Comparing methods with experiment: C11

### beta-Si3N4 (P63/m)
| source | value | notes |
|---|---|---|
| CHGNet 0.3.0 (machine-learned potential) | 315.2 GPa | calculated |
| PBEsol | 407.5 GPa | calculated |
| PET-OMat-S+D3(BJ) (machine-learned potential) | 408.4 GPa | calculated |
| PET-OMat-S (machine-learned potential) | 399.9 GPa | calculated |
| r2SCAN | 438 GPa | calculated |
| non-SCC DFTB (tight binding) | 457.5 GPa | calculated |
| PBE | 401.2 GPa | calculated |
| PET-OMAD-S (machine-learned potential) | 395 GPa | calculated |
| measured | 433 GPa | single crystal, Brillouin scattering |
| measured | 438 GPa | β, gas-pressure sintered polycrystal, single-crystal constants derived from X-ray elastic constants via Kröner model, X-ray diffraction |

### CaMg2 (P63/mmc)
| source | value | notes |
|---|---|---|
| r2SCAN | 65.3 GPa | calculated |
| PET-OMat-S (machine-learned potential) | 51.33 GPa | calculated |
| measured | 61.2 GPa | - |
| measured | 56.25 GPa | hexagonal, single crystal, 298 K, adiabatic |

### ErVO4 (I41/amd)
| source | value | notes |
|---|---|---|
| PBE | 239 GPa | calculated |
| HSE06 | 261 GPa | calculated |
| rev-vdW-DF2 | 262 GPa | calculated |
| LAK | 266 GPa | calculated |
| PBEsol | 267 GPa | calculated |
| LDA | 296 GPa | calculated |
| PBE0 | 263 GPa | calculated |
| revTPSS | 251 GPa | calculated |
| measured | 256.6 GPa | Brillouin scattering |

### NaBrO3 (P213)
| source | value | notes |
|---|---|---|
| r2SCAN | 62.5 GPa | calculated |
| HSE06 | 51.2 GPa | calculated |
| HSEsol | 59.7 GPa | calculated |
| PBE | 46 GPa | calculated |
| r²SCAN+D3 | 68.6 GPa | calculated |
| rev-vdW-DF2 | 61.4 GPa | calculated |
| AM05 | 45.3 GPa | calculated |
| LDA | 77.7 GPa | calculated |
| measured | 55.8 GPa | at 298 K, by ultrasonic pulse superposition |
| measured | 54.5 GPa | cubic, single crystal, 298 K |
| measured | 55.78 GPa | 298 K, ultrasonic pulse superposition |
| measured | 54.78 GPa | single crystal |